| compound | symmetry | case | theory | remark | result | expt. |
|---|---|---|---|---|---|---|
| WNb | Cmmm | (100) surface, 11.2 Å film | LDA | - | average nearest-neighbor distance 2.685 Å; extent of the slab's atomic coordinates along the surface normal 9.512 Å; minimum interatomic distance 2.609 Å | - |
| ordered Mg₀.₅Zn₀.₅Se | R3̄m | (101̄0) slab, d_slab = 6.6 Å | r²SCAN | - | theoretical VBM–CBM gap 0.61 eV | - |
| SnSi5 | P3m1 | - | PET-MAD-S 1.6 (machine-learned potential) | - | mean atomic volume 22.4 Å³ per atom | - |
| HgZn₂Te₃ | P3m1 | (112̄0) slab, d_slab = 6.6 Å | HSE06@PBE | - | theoretical VBM–CBM gap 2.12 eV | - |
| ordered AlP₀.₅As₀.₅ | Cm | (010) slab, d_slab = 7.9 Å | SevenNet-0 (machine-learned potential) | - | surface energy per unit area 0.69 J/m^2 | - |
| ordered Cd₀.₇₅Zn₀.₂₅Te₀.₅Se₀.₅ | Cmm2 | - | PBE | - | theoretical VBM–CBM gap 0.45 eV | - |
| WTiO₄ | P2₁/c | (001) slab, d_slab = 5.0 Å | PBE | - | valence band maximum below the vacuum level 4.80 eV | - |
| TiSiC₂ | R3m | neutral Ti interstitial, 28 atoms per supercell | HSE03 | - | theoretical largest spacing between adjacent energy levels near the Fermi level 0.662 eV; theoretical highest occupied to lowest unoccupied eigenvalue gap 0.000 eV | - |
| CaZn₂AsSb | P3m1 | (112̄0) slab, d_slab = 8.5 Å | PBEsol | - | average nearest-neighbor distance 2.607 Å; extent of the slab's atomic coordinates along the surface normal 7.216 Å; minimum interatomic distance 2.460 Å | - |
| ordered ZnIn₀.₅Al₁.₅O₄ | Cm | Au-for-Zn substitution (site 2 of 2), on 1 of 4 sublattice sites | PBE | - | lattice parameter along the a axis 17.47 Å; b-axis length 3.192 Å; cell length c 5.547 Å; ⟨d⟩ from the doped site to its 4 NNs 2.222 Å; ΔV_atom/V_atom 2.032 % | - |
| RuRh | R3̄m | (112̄0) slab, d_slab = 5.3 Å | PBE | - | surface energy per unit area 2.66 J/m^2 | - |
| In₃Al₃Sb₂P₂As₂ | Cm | - | PBEsol | - | density ρ 4.647 g cm⁻³; average nearest-neighbor distance 2.497 Å; lattice parameter along the a axis 15.72 Å; b-axis length 4.189 Å; cell length c 9.943 Å; conventional-cell β 105.9 degrees | - |
| RuNi | R3̄m | neutral Ni on the Ru site, Ru-rich limit, 32-atom supercell | vdW-DF-cx | doubtful: it includes the strain energy of another functional's geometry | ΔEf -0.64 eV | - |
| FeI2 | P-3m1 | sheet, 1 layer | LDA (VWN) | not the ground state | net magnetic moment μ 1.33 Bohr magnetons per atom | - |
| TaNbN | P31m | As-for-N substitution (site 1 of 2), on 1 of 9 sublattice sites | PBEsol | - | N(E) within ~0.4 eV of EF 0.433 states/eV per atom | - |
| InGa3Se4 | Cm | sheet, 2 layers | HSE06@PBE | doubtful | valence band maximum below the vacuum level 5.97 eV | - |
| ordered Ga₀.₆Al₀.₄P₀.₆As₀.₄ | R3m | - | PET-OMat-S (machine-learned potential) | without LO-TO splitting | highest Γ-point phonon frequency 435 1/cm | - |
| YNbO₄ (yttrium niobate) | P2₁ | (100) slab, d_slab = 5.1 Å | HSE06@PBE | - | theoretical smallest direct gap 4.662 eV | bulk YNbO4 (monoclinic fergusonite, C2/c): band gap 4.56 eV (powder, 300 K, diffuse reflectance) |
| ordered Sr₀.₁₂₅Ca₀.₈₇₅ | P6̄m2 | - | r²SCAN | - | ΔE_mix vs. P63/mmc Sr and P63/mmc Ca 9.135 meV/atom | - |
| Ga4PN3 | Cm | - | PBEsol | doubtful: it relaxed to a cell whose proportions differ from the given one's by over 8% | mean atomic volume 13.7 Å³ per atom | - |
| ZrAl₃ (zirconium trialuminide) | C2/m | Sn-for-Al substitution (site 3 of 3), on 1 of 24 sublattice sites | PBE | - | lattice parameter along the a axis 5.703 Å; b-axis length 5.703 Å; cell length c 9.167 Å; ⟨d⟩ from the doped site to its 12 NNs 2.981 Å; ΔV_atom/V_atom 1.364 % | - |
| PtPdSe₂S₂ | P2₁/c | (010) slab, d_slab = 5.6 Å | r²SCAN | doubtful: it includes the strain energy of another functional's geometry | surface energy per unit area 0.87 J/m^2 | - |
| rock-salt scandium mononitride | - | - | PBEsol | - | mean atomic volume 11.1 Å³ per atom | volume 10.94 Å³/atom (diffraction) |
| RuCuAl₂ | P4/mmm | - | PBEsol | - | N(E) within ~0.4 eV of EF 0.381 states/eV per atom | - |